With BLYP, we obtain for SrIn2As2 (space group P63/mmc, no. 194) an orientation-averaged shear modulus G of 25.7 GPa, a Young's modulus (isotropic average) of 62.3 GPa, an isotropic Poisson's ratio of 0.212, a C11 of 71.6 GPa, a C12 of 17.5 GPa and a C13 of 18.5 GPa.

With HSE06 hybrid DFT, we obtain for sphalerite (zinc(II) sulfide) an orientation-averaged shear modulus G of 34.8 GPa, a Young's modulus (isotropic average) of 90.5 GPa, an isotropic Poisson's ratio of 0.298, a C11 of 103 GPa, a C12 of 60.6 GPa and a C13 of 60.6 GPa. Experimentally, ZnS (F-43m) has a shear modulus of 32.3 GPa (sphalerite, isotropic polycrystalline average), a Young's modulus of 74.5 GPa (Cleartran grade), a Poisson's ratio of 0.29 (sphalerite, CVD material), a C11 of 104.6 GPa (zincblende, 300 K) and a C12 of 62.7 GPa (zinc blende).

Calculations on ErVO4 (space group I41/amd) with r2SCAN meta-GGA yield an orientation-averaged shear modulus G of 57.5 GPa, a Young's modulus (isotropic average) of 153 GPa, an isotropic Poisson's ratio of 0.330, a C11 of 274 GPa, a C12 of 54.9 GPa and a C13 of 93.5 GPa. As measured, ErVO4 (I41/amd) has a C11 of 256.6 GPa (Brillouin scattering), a C12 of 53 GPa (Brillouin scattering) and a C13 of 79 GPa (Brillouin scattering).

Calculations on catangasite (Ca3Ga3TaSi2O14) with rVV10 yield an orientation-averaged shear modulus G of 34.3 GPa, a Young's modulus (isotropic average) of 93.0 GPa, an isotropic Poisson's ratio of 0.354, a C11 of 150 GPa, a C12 of 74.6 GPa and a C13 of 77.0 GPa. Measurements on Ca3Ga3TaSi2O14 (P321) find a C11 of 156.4 GPa (296 K, at constant electric field), a C12 of 74.6 GPa (296 K, at constant electric field) and a C13 of 85.5 GPa (impedance and pulse-echo).

With vdW-DF-cx, we obtain for zirconium tin carbide MAX phase an orientation-averaged shear modulus G of 87.1 GPa, a Young's modulus (isotropic average) of 217 GPa, an isotropic Poisson's ratio of 0.243, a C11 of 241 GPa, a C12 of 70.1 GPa and a C13 of 99.2 GPa. In experiments on Zr2SnC (P63/mmc), the Young's modulus is 178 GPa (211 MAX phase).

With r2SCAN meta-GGA, we obtain for rock-salt silver(I) chloride (space group Fm-3m, no. 225) an orientation-averaged shear modulus G of 8.37 GPa, a Young's modulus (isotropic average) of 23.8 GPa, an isotropic Poisson's ratio of 0.421, a C11 of 70.1 GPa, a C12 of 40.7 GPa and a C13 of 40.7 GPa. Experimentally, it has a shear modulus of 7.1 GPa, a Young's modulus of 20 GPa, a Poisson's ratio of 0.41 (cerargyrite), a C11 of 60.1 GPa (NaCl type, single crystal, 298 K) and a C12 of 36.2 GPa (single crystal, 293 K, ultrasonic).

With SCAN, we obtain for titanite (calcium titanosilicate) (space group C2/c, no. 15) an orientation-averaged shear modulus G of 74.3 GPa, a Young's modulus (isotropic average) of 188 GPa, an isotropic Poisson's ratio of 0.267, a C11 of 202 GPa, a C12 of 82.4 GPa and a C13 of 60.8 GPa.

Calculations on SmScO3 (space group Pnma) with DFT (PBE) yield an orientation-averaged shear modulus G of 81.5 GPa, a Young's modulus (isotropic average) of 209 GPa, an isotropic Poisson's ratio of 0.284, a C11 of 291 GPa, a C12 of 111 GPa and a C13 of 118 GPa.

With r2SCAN0, we obtain for beryllium (Be) (space group P63/mmc, no. 194) an orientation-averaged shear modulus G of 167 GPa, a Young's modulus (isotropic average) of 347 GPa, an isotropic Poisson's ratio of 0.0383, a C11 of 318 GPa, a C12 of 40.8 GPa and a C13 of -1.4 GPa. As measured, it has a shear modulus of 140 GPa (polycrystal, extruded structural-grade beryllium), a Young's modulus of 290 GPa (hcp), a Poisson's ratio of 0.032 (polycrystal, 295 K), a C11 of 292.3 GPa (single crystal, 298 K, adiabatic), a C12 of 26.7 GPa (hcp, single crystal) and a C13 of 14 GPa (single crystal, 300 K).

Calculations on Co3Al2Si3O12 garnet with DFT (PBE) yield an orientation-averaged shear modulus G of 78.2 GPa, a Young's modulus (isotropic average) of 202 GPa, an isotropic Poisson's ratio of 0.289, a C11 of 267 GPa, a C12 of 105 GPa and a C13 of 105 GPa.

Calculations on gadolinium calcium oxoborate (Ca4GdO(BO3)3) (space group Cm, no. 8) with vdW-DF2 yield an orientation-averaged shear modulus G of 42.7 GPa, a Young's modulus (isotropic average) of 112 GPa, an isotropic Poisson's ratio of 0.308, a C11 of 160 GPa, a C12 of 61.3 GPa and a C13 of 74.4 GPa.

Calculations on PbF2 (space group Fm-3m) with revPBE+D3 yield an orientation-averaged shear modulus G of 21.9 GPa, a Young's modulus (isotropic average) of 59.1 GPa, an isotropic Poisson's ratio of 0.347, a C11 of 99.0 GPa, a C12 of 47.0 GPa and a C13 of 47.0 GPa. Experiment gives it a shear modulus of 22.7 GPa (β), a Young's modulus of 60.6 GPa (β), a Poisson's ratio of 0.33 (β), a C11 of 88.8 GPa (fluorite, single crystal) and a C12 of 47.2 GPa (fluorite, single crystal).

Calculations on sinoite (disilicon dinitride oxide) with revPBE+D3 yield an orientation-averaged shear modulus G of 92.0 GPa, a Young's modulus (isotropic average) of 209 GPa, an isotropic Poisson's ratio of 0.138, a C11 of 256 GPa, a C12 of 36.4 GPa and a C13 of 26.6 GPa. As measured, it has a shear modulus of 92 GPa (ceramic, hot-pressed), a Young's modulus of 220 GPa (ceramic, hot-pressed) and a Poisson's ratio of 0.2 (ceramic, extrapolated to zero porosity, MgO additive, ultrasonic phase comparison).

Calculations on zircon-type terbium orthovanadate with BLYP yield an orientation-averaged shear modulus G of 48.2 GPa, a Young's modulus (isotropic average) of 128 GPa, an isotropic Poisson's ratio of 0.323, a C11 of 215 GPa, a C12 of 39.0 GPa and a C13 of 77.7 GPa. Experimentally, TbVO4 (I41/amd) has a C11 of 240 GPa and a C12 of 55 GPa.

Calculations on rutile titania with DFT-LDA yield an orientation-averaged shear modulus G of 115 GPa, a Young's modulus (isotropic average) of 298 GPa, an isotropic Poisson's ratio of 0.298, a C11 of 296 GPa, a C12 of 220 GPa and a C13 of 174 GPa. Measurements on TiO2 (P42/mnm) find a shear modulus of 108.1 GPa (rutile), a Young's modulus of 285.1 GPa (Hill average of measured elastic constants), a Poisson's ratio of 0.278 (rutile, single crystal, 298 K, Hill average from single-crystal constants, ultrasonic pulse), a C11 of 273 GPa (rutile, single crystal, 293 K), a C12 of 180.8 GPa (rutile, single crystal) and a C13 of 149 GPa (rutile, single crystal, 293 K).

With rVV10, we obtain for perovskite potassium trifluorozincate (space group Pm-3m, no. 221) an orientation-averaged shear modulus G of 35.3 GPa, a Young's modulus (isotropic average) of 92.0 GPa, an isotropic Poisson's ratio of 0.304, a C11 of 133 GPa, a C12 of 51.0 GPa and a C13 of 51.0 GPa. As measured, it has a shear modulus of 39.2 GPa (perovskite, 295 K, Hill average of measured single-crystal constants, ultrasonic pulse), a Poisson's ratio of 0.289 (perovskite, 295 K, Hill average of measured single-crystal constants, ultrasonic pulse), a C11 of 134.5 GPa and a C12 of 52.7 GPa.

Calculations on β-HfB2O5 with HSE06+D3 yield an orientation-averaged shear modulus G of 154 GPa, a Young's modulus (isotropic average) of 382 GPa, an isotropic Poisson's ratio of 0.244, a C11 of 433 GPa, a C12 of 152 GPa and a C13 of 115 GPa.

Calculations on wolframite indium orthotantalate with DFT-LDA yield an orientation-averaged shear modulus G of 74.6 GPa, a Young's modulus (isotropic average) of 198 GPa, an isotropic Poisson's ratio of 0.329, a C11 of 272 GPa, a C12 of 167 GPa and a C13 of 160 GPa.

With r2SCAN+rVV10, we obtain for NaCl-type calcium monotelluride an orientation-averaged shear modulus G of 27.4 GPa, a Young's modulus (isotropic average) of 67.5 GPa, an isotropic Poisson's ratio of 0.230, a C11 of 96.4 GPa, a C12 of 14.2 GPa and a C13 of 14.2 GPa.

With PBE0, we obtain for wurtzite cadmium(II) selenide (space group P63mc, no. 186) an orientation-averaged shear modulus G of 16.3 GPa, a Young's modulus (isotropic average) of 44.2 GPa, an isotropic Poisson's ratio of 0.354, a C11 of 73.7 GPa, a C12 of 42.1 GPa and a C13 of 35.4 GPa. As measured, it has a shear modulus of 15.3 GPa, a Young's modulus of 50 GPa, a Poisson's ratio of 0.37, a C11 of 74 GPa (hexagonal, class 6mm), a C12 of 45.2 GPa (hexagonal, single crystal, constant electric field) and a C13 of 39.4 GPa.

Calculations on rock-salt nickel monoxide with AM05 yield an orientation-averaged shear modulus G of 72.2 GPa, a Young's modulus (isotropic average) of 195 GPa, an isotropic Poisson's ratio of 0.352, a C11 of 381 GPa, a C12 of 139 GPa and a C13 of 139 GPa. Experiment gives it a shear modulus of 90.77 GPa (single crystal, 298 K), a Young's modulus of 231.9 GPa (single crystal, 298 K), a Poisson's ratio of 0.28 (single crystal, 298 K), a C11 of 271 GPa (298 K, ultrasonic) and a C12 of 125 GPa.

With r2SCAN+D3, we obtain for cubic FeV2O4 (remark: D3 may have made this false) an orientation-averaged shear modulus G of 66.4 GPa, a Young's modulus (isotropic average) of 180 GPa, an isotropic Poisson's ratio of 0.357, a C11 of 292 GPa, a C12 of 170 GPa and a C13 of 170 GPa.

Calculations on CeRhAs (space group Pnma, no. 62) with rev-vdW-DF2 yield an orientation-averaged shear modulus G of 33.8 GPa, a Young's modulus (isotropic average) of 91.6 GPa, an isotropic Poisson's ratio of 0.357, a C11 of 96.4 GPa, a C12 of 67.8 GPa and a C13 of 84.1 GPa.

With r2SCAN meta-GGA, we obtain for B1 barium sulphide an orientation-averaged shear modulus G of 25.9 GPa, a Young's modulus (isotropic average) of 65.1 GPa, an isotropic Poisson's ratio of 0.256, a C11 of 98.5 GPa, a C12 of 17.6 GPa and a C13 of 17.6 GPa.